First-principles data

Within rev-vdW-DF2, GeReS2Se2 [P3m1] is found to have an E_f of -0.16 eV/atom.
Mo (molybdenum) [Im-3m, No. 229] was studied in PBE, where its volume equals 15.8 Å^3/atom. Experimentally, it has a volume of 15.59 Å³/atom (diffraction).
MgZn4O5 [C2/m] (+1.5% uniaxial strain along [001]) was studied in PBEsol, where its ΔE vs. the undeformed cell equals 1.635 meV/atom and its tension-positive uniaxial stress equals 3.656 GPa.
Within SevenNet-0 (machine-learned potential), ordered Al0.75Ga0.25H3 [R-3m, No. 166] is found to have a shear modulus (VRH average) of 20.45 GPa, a Young's modulus (Voigt–Reuss–Hill average) of 48.62 GPa, a single-crystal elastic constant C11 of 56.81 GPa, a single-crystal elastic constant C12 of 12.48 GPa, a single-crystal elastic constant C13 of 9.36 GPa and a single-crystal elastic constant C33 of 58.21 GPa.
Within PBE, Pb2BiVO6 [P4/mmm, No. 123] (remark: not the ground state) is found to have a net spin moment of 0.10 μ_B/atom.
Within vdW-DF-C09, Ti2IrPtSi4 [Pm] (+2.25% shear strain between [010] and [100]) is found to have a DOS near EF (about ±0.2 eV) of 0.442 states/eV per atom.
Within LDA, rock-salt vanadium(III) nitride is found to have a DOS near EF (about ±0.2 eV) of 0.785 states/eV per atom and a mean magnitude of the group velocity on the Fermi surface of 4.530 10⁵ m/s.
ordered Ge0.5625Si0.4375 [Pm, No. 6] (+2.4% (100) biaxial strain, out-of-plane dimension fixed) was studied in Tersoff (force field), where its ΔE vs. the undeformed cell equals 15.23 meV/atom and its mean in-plane stress (negative in compression) equals 4.503 GPa.
Within PBE, W2MoTaN4 [P3m1, No. 156] (uniaxial strain ε = -1.2% along [1-100]) is found to have a DOS near EF (about ±0.2 eV) of 0.317 states/eV per atom, a ΔE vs. the undeformed cell of 2.404 meV/atom and a tension-positive uniaxial stress of -6.508 GPa.
GeSi2O6 [C2, No. 5] (+1.5% (100) biaxial strain, out-of-plane dimension fixed) was studied in LDA (remark: doubtful), where its orientationally averaged effective hole mass (harmonic average) equals 3.687 m_0.
Bi2S2Te [I41md] was studied in rev-vdW-DF2, where its E_f equals -0.15 eV/atom.
Sc2InGaO6 [R3] (-2.25% uniaxial strain along [11-20], other dimensions held) was studied in PBEsol, where its computed band gap equals 3.15 eV.